Formula	Symmetry	Case	Method	Result	experimental value
YFe3	R-3m	-	PBEsol	density of states within about 0.4 eV of the Fermi level 1.038 states/eV per atom; spin polarisation near the Fermi level -11.30 %; largest spin moment on one atom 1.950 μB	ordered moment = 1.77 μB (polycrystal, for Fe, 2 K, mean over Fe sites)
Pt3Fe	Pm-3m	on the lattice of Ni3Fe	PBE	net magnetic moment 0.80 μB per atom	unstrained Fe0.25Pt0.75 (alloy, Fm-3m): saturation moment per atom = 0.94 μB (4.2 K, magnetization)